* beta-Si3N4 (space group P63/m): GGA-PBEsol (remark: doubtful: it includes the strain energy of another functional's geometry) formation energy -1.3 eV per atom; vs measured: formation enthalpy -828 kJ/mol, or -1.226 eV/atom (powder, 298.15 K, fluorine combustion calorimetry)
* Ge3Sn (space group R3m, #160): SevenNet-0 (machine-learned potential) formation energy 0.0 eV per atom
* rock-salt SrSe (space group Fm-3m): SevenNet-l3i5+D3(BJ) (machine-learned potential) formation energy -2.1 eV per atom; vs measured: formation enthalpy -385.8 kJ/mol, or -1.999 eV/atom (298 K)
* TaV6N7 (space group R-3): optB88-vdW (remark: doubtful: it includes the strain energy of another functional's geometry) formation energy -1.4 eV per atom
* Y2O3 (space group P4_2/nnm, #134): GGA-PBE (remark: doubtful: it includes the strain energy of another functional's geometry) formation energy -3.1 eV per atom; vs measured: Y2O3 (C-type, Ia-3): formation enthalpy -1905 kJ/mol
* Fe5Co3Pt2 (space group P4/mmm, #123): r²SCAN (remark: doubtful: it includes the strain energy of another functional's geometry) formation energy -0.2 eV per atom
* MnPtNi6 (space group Pmm2, #25): MACE-MPA-0 (machine-learned potential) formation energy -0.1 eV per atom
* Co2PGe (space group P-6m2): PET-OMat-S (machine-learned potential) formation energy -0.3 eV per atom
* GaAlN2 (space group Pm): r²SCAN formation energy -1.2 eV per atom
* BiIn3Se2Te4 (space group R3m, #160): r²SCAN+rVV10 (remark: doubtful: it includes the strain energy of another functional's geometry) formation energy -0.4 eV per atom
* In2Ga3As5 (space group R3m, #160): optB88-vdW (remark: doubtful: it includes the strain energy of another functional's geometry) formation energy -0.2 eV per atom
* NbPtS4 (space group P2/m): r²SCAN+D3(BJ) formation energy -0.7 eV per atom
* Ti2CN (space group R-3m, #166): PET-MAD-S 1.6 (machine-learned potential) formation energy -1.6 eV per atom
* YScGaN3 (space group P3m1, #156): GGA-PBEsol formation energy -1.3 eV per atom
* GeSiO4 (space group P6_3mc, #186): GGA-PBEsol formation energy -2.2 eV per atom
* Mn3Co3Sn2 (space group P-4m2): GGA-PBEsol formation energy 0.1 eV per atom